Computed values

r²SCAN run on orthorhombic SrAuIn (space group Pnma, #62) finished: V/N = 26.3 Å^3/atom
r²SCAN+rVV10 run on tetragonal In4SbSe3 (space group I4/mmm, #139) finished: V/N = 25.4 Å^3/atom
r²SCAN run on cubic Sc4CoAl (space group F-43m, #216) finished: V/N = 19.9 Å^3/atom
r²SCAN+rVV10 run on orthorhombic CsUIrS3 (space group Cmcm, #63) finished: V/N = 24.6 Å^3/atom
r²SCAN+U+rVV10 run on triclinic Ni(NO3)2·6H2O (space group P-1, #2) finished: V/N = 8.2 Å^3/atom; vs observed: volume = 8.61 Å³/atom (100 K, diffraction)
r²SCAN run on BaSr3Ag4 (space group Pm) finished: V/N = 32.7 Å^3/atom
r²SCAN run on trigonal HfZrBiAs (space group P-3m1, #164) finished: V/N = 22.8 Å^3/atom
r²SCAN run on YBiRuO6 (space group P-31c) finished: V/N = 13.4 Å^3/atom
r²SCAN+U run on triclinic LiTl4Ni4O12 (space group P1, #1) finished: V/N = 10.8 Å^3/atom
r²SCAN+U+rVV10 run on trigonal KAgFe2Br8 (space group P-3, #147) finished: V/N = 30.6 Å^3/atom
r²SCAN run on BaNi6Al12 (space group R-3m) finished: V/N = 15.6 Å^3/atom
r²SCAN+U+rVV10 run on trigonal Tl3Mn2SnCl9 (space group P-3m1, #164) finished: V/N = 27.5 Å^3/atom
r²SCAN run on orthorhombic TlNbV2O8 (space group Pnma, #62) finished: V/N = 15.7 Å^3/atom
r²SCAN run on rhombohedral Tm6BiO12 (space group R-3, #148) finished: V/N = 13.2 Å^3/atom
r²SCAN run on orthorhombic NaGaO2 (sodium gallate) (space group Pbca, #61) finished: V/N = 12.9 Å^3/atom; vs observed: volume = 13.04 Å³/atom (295 K, diffraction)
r²SCAN run on tetragonal ZrTi2Pt4Sb4 (space group I-42m, #121) finished: V/N = 22.0 Å^3/atom
r²SCAN run on orthorhombic Ba3Al2Sn2 (space group Immm, #71) finished: V/N = 36.1 Å^3/atom; vs observed: volume = 35.41 Å³/atom (diffraction)
r²SCAN run on NaCoPu2O8 (space group Cmmm) finished: V/N = 12.6 Å^3/atom
r²SCAN run on orthorhombic V6AuSn (space group Amm2, #38) finished: V/N = 15.2 Å^3/atom
r²SCAN+rVV10 run on orthorhombic FrFeTe2 (space group Immm, #71) finished: V/N = 38.4 Å^3/atom
r²SCAN run on hexagonal Nb5CuSn3 (space group P63/mcm, #193) finished: V/N = 18.3 Å^3/atom
r²SCAN run on tetragonal LiCeF5 (space group I41/a, #88) finished: V/N = 12.7 Å^3/atom
r²SCAN run on Zn2Al3 (space group C2/m) finished: V/N = 15.7 Å^3/atom
r²SCAN run on trigonal Cs3GdV2O8 (space group P-3m1, #164) finished: V/N = 19.4 Å^3/atom
r²SCAN+rVV10 run on rhombohedral Hf3SbS8 (space group R-3m, #166) finished: V/N = 23.2 Å^3/atom
r²SCAN+rVV10 run on rhombohedral K3CdIn3Br8 (space group R-3m, #166) finished: V/N = 36.7 Å^3/atom
r²SCAN run on rhombohedral ScIr3Ge7 (space group R-3c, #167) finished: V/N = 16.5 Å^3/atom
r²SCAN run on tetragonal YPd2P2 (space group P4/nmm, #129) finished: V/N = 17.0 Å^3/atom
r²SCAN run on orthorhombic Zr6CoS2 (space group Pnnm, #58) finished: V/N = 19.0 Å^3/atom
r²SCAN run on orthorhombic Ca2Pt2In (space group Immm, #71) finished: V/N = 22.5 Å^3/atom
r²SCAN run on monoclinic HfMnAs (space group P21/m, #11) finished: V/N = 16.0 Å^3/atom
r²SCAN run on orthorhombic V5Ru6Ga (space group Cmmm, #65) finished: V/N = 13.4 Å^3/atom